DFT results

We ran r2SCAN meta-GGA on CaEu2B10O19 (space group C2, No. 5) and found that its electron mass (at 8° from [101]) is 35 m_e. We ran r2SCAN meta-GGA on K2Zn(H2P2O7)2·2H2O (space group P-1, No. 2) and found that its gap slope with pressure is 85.9 meV/GPa, its calculated gap slope with log volume is -2.05 eV, its calculated least direct gap slope with log volume is -1.99 eV and its hydrostatic bulk modulus is 23.8 GPa. When Mg16InAl12 (space group Cm, No. 8) is calculated with r2SCAN meta-GGA (remark: metallic, and in good metals electrons carry most of the heat), the bulk over shear modulus is 2.15, the longitudinal sound speed is 6.06 km/s, the transverse sound speed is 3.25 km/s, the mean sound speed is 3.63 km/s, the Debye temperature is 399 K and the minimum lattice thermal conductivity is 0.95 W/(m K). We ran r2SCAN+rVV10 on CaSn3Br8 (space group R-3m) and found that its electron density of states mass is 1.0 m_e, its effective density of conduction states at 300 K is 2.5e+19 per cm³, its distance to the next conduction band is 0.55 eV, its hole mass is 1.2 m_e, its hole density of states mass is 3.0 m_e and its effective density of valence states at 300 K is 1.3e+20 per cm³. We ran r2SCAN shifted to the HSE06 gap on double perovskite Sr2LuReO6 and found that its calculated onset above band gap is 0.06 eV, its onset of direct absorption at 10 per μm is 1.63 eV, its direct absorption at 589 nm is 0.47 per μm and its efficiency of an ideal solar cell 0.5 μm thick by direct absorption is 27.5 %. When KMnNpO6 (space group P312, No. 149) is calculated with r2SCAN meta-GGA, the electron density of states mass is 19 m_e, the effective density of conduction states at 300 K is 2.1e+21 per cm³, the distance to the next conduction band of its spin is 0.03 eV, the hole mass is 7.5 m_e, the hole density of states mass is 13 m_e and the effective density of valence states at 300 K is 1.2e+21 per cm³. When MgNb5O8 (space group P4/m, No. 83) is calculated with r2SCAN meta-GGA, the colour CIELAB (L*) is 69, the colour CIELAB (a*) is -4, the colour CIELAB (b*) is 0.00 and the colour CIELAB (C*) is 4. We ran r2SCAN+rVV10 on Li2Tl2Se3S (space group C2) and found that its band centre from the valence band top (filled shells, S 3p) is -1.82 eV. When YTaIr2Al (space group I-4m2, No. 119) is calculated with r2SCAN meta-GGA, the mean Bader basin volume (Y) is 15.3 Å³, the mean Bader basin volume (Ta) is 15.2 Å³, the mean Bader basin volume (Ir) is 29.2 Å³ and the mean Bader basin volume (Al) is 6.4 Å³. We ran r2SCAN meta-GGA on HoNiGa2 (space group Cmcm, No. 63) and found that its states at the Fermi level per eV per atom of its element (Ho 5d) is 0.55, its states at the Fermi level per eV per atom of its element (Ni 3d) is 0.30, its states at the Fermi level per eV per atom of its element (Ga 4s) is 0.021 and its states at the Fermi level per eV per atom of its element (Ga 4p) is 0.24. We ran r2SCAN meta-GGA on TiPt2Al2 (space group Pmmn) and found that its interband ε2 (3 eV) is 13 and its interband ε2 (5 eV) is 10. When Fe3Co3Si2 (space group R3m, No. 160) is calculated with r2SCAN meta-GGA, the net moment is 1.38 μB per atom. Experiment gives Fe1.5Co1.5Si (alloy, Fm-3m) a saturation moment per atom of 1.405 μB (1.8 K, SQUID magnetometry). When La2ScSbO7 (space group Imma, No. 74) is calculated with r2SCAN meta-GGA, the electron mass (along c) is 0.57 m_e, the electron mass (along b) is 0.67 m_e and the electron mass (along a) is 0.69 m_e. When SiH3F (monofluorosilane) (space group P21/c, No. 14) is calculated with r2SCAN+rVV10, the mean Bader charge (Si) is 2.94 e, the mean Bader charge (H) is -0.68 e and the mean Bader charge (F) is -0.89 e. When Tl3Mn2Br8 (space group C2/m, No. 12) is calculated with r2SCAN+U+rVV10, the electrons per atom (filled shells, Tl 6s) is 1.9, the band centre from the Fermi level (filled shells, Tl 6s) is -3.66 eV, the electrons per atom (filled shells, Tl 6p) is 0.8, the electrons per atom (filled shells, Mn 3d) is 5.2, the band centre from the Fermi level (filled shells, Mn 3d) is -3.23 eV and the electrons per atom (filled shells, Br 4p) is 5.5. When V2W3 (space group P-1, No. 2) is calculated with r2SCAN meta-GGA, the permittivity at 633 nm (ε1) is -1.1 and the permittivity at 633 nm (ε2) is 24. We ran r2SCAN meta-GGA on Rb2Pt(IO3)6 (space group R-3, No. 148) and found that its electrons per atom (filled shells, O 2p) is 4.9 and its band centre from the valence band top (filled shells, O 2p) is -2.57 eV. When Rb2NaRhCl6 (space group P-3m1) is calculated with r2SCAN+rVV10, the volume is 26.8 Å³ per atom. We ran r2SCAN meta-GGA on La4Ni2Ag (space group Cmcm, No. 63) and found that its reflectance (450 nm) is 49 %, its reflectance (550 nm) is 51 %, its reflectance (633 nm) is 58 % and its reflectance (650 nm) is 58 %. We ran r2SCAN meta-GGA on LiPd7 (space group Fm-3m) and found that its mean Bader basin volume (Li) is 3.2 Å³ and its mean Bader basin volume (Pd) is 16.2 Å³. When Y2O2(CN2) (yttrium oxide carbodiimide) (space group P63/mmc, No. 194) is calculated with HSE06 hybrid DFT, the calculated band gap is 5.18 eV. We ran r2SCAN shifted to the HSE06 gap on RaSnTeO6 (space group P312, No. 149) and found that its refractive index at 589 nm (across c) is 1.82 and its refractive index at 589 nm (along c) is 1.80. When SrCa3Rh8 (space group R3m, No. 160) is calculated with r2SCAN meta-GGA, the field gradient Vzz (Sr) is -0.05 ×10²¹ V/m², the field gradient's asymmetry (Sr) is 0.28, the quadrupole coupling size (Sr) is 0.367 MHz and the highest NQR line (Sr) is 0.061 MHz. When CsV3O6(TeO3)2 (space group P63) is calculated with r2SCAN meta-GGA, the bulk over shear modulus is 1.75, the longitudinal sound speed is 4.17 km/s, the transverse sound speed is 2.38 km/s, the mean sound speed is 2.64 km/s, the Debye temperature is 323 K and the minimum lattice thermal conductivity is 0.84 W/(m K). When SrAu2Ga3 (space group C2/m) is calculated with r2SCAN meta-GGA, the volume is 21.4 Å³ per atom. When V4Ru5Pd (space group P4/mmm, No. 123) is calculated with r2SCAN meta-GGA, the mean interband ε2 from 800 to 2500 nm is 59. We ran r2SCAN meta-GGA on Ca2Ni4CuGe3 (space group P-4m2, No. 115) and found that its interband ε2 (0.5 eV) is 63, its interband ε2 (0.75 eV) is 40, its interband ε2 (1 eV) is 29, its interband ε2 (1.25 eV) is 20, its interband ε2 (1.5 eV) is 16 and its interband ε2 (2 eV) is 13. When Y2TiRh5B2 (space group P4/mbm, No. 127) is calculated with r2SCAN meta-GGA, the field gradient Vzz (Y) is 8.41 ×10²¹ V/m², the field gradient's asymmetry (Y) is 0.32, the field gradient Vzz (Ti) is -0.27 ×10²¹ V/m², the field gradient's asymmetry (Ti) is 0.00, the quadrupole coupling size (Ti) is 1.62 MHz and the highest NQR line (Ti) is 0.347 MHz. We ran r2SCAN meta-GGA on NpMgPd6 (space group P4/mmm, No. 123) and found that its sizes of spin moments (with spin-orbit coupling, Np) is 2.77 μB. When Ba3Te4O11 (space group P-1, No. 2) is calculated with r2SCAN meta-GGA, the mean electron mass is 2.80 electron masses. When Y2Pd5Cu2Zn (space group P4/mbm, No. 127) is calculated with r2SCAN meta-GGA, the width of hyperbolic range is 0.00 eV and the mean interband ε2 from 800 to 2500 nm is 44. When ytterbium aluminium garnet (Yb3Al5O12) is calculated with r2SCAN meta-GGA, the electrons per atom (filled shells, Yb 5d) is 1.1, the band centre from the valence band top (filled shells, Yb 5d) is -3.25 eV, the electrons per atom (filled shells, Yb 4f) is 13.1, the band centre from the valence band top (filled shells, Yb 4f) is -1.16 eV, the electrons per atom (filled shells, Al 3p) is 0.7 and the band centre from the valence band top (filled shells, Al 3p) is -3.80 eV.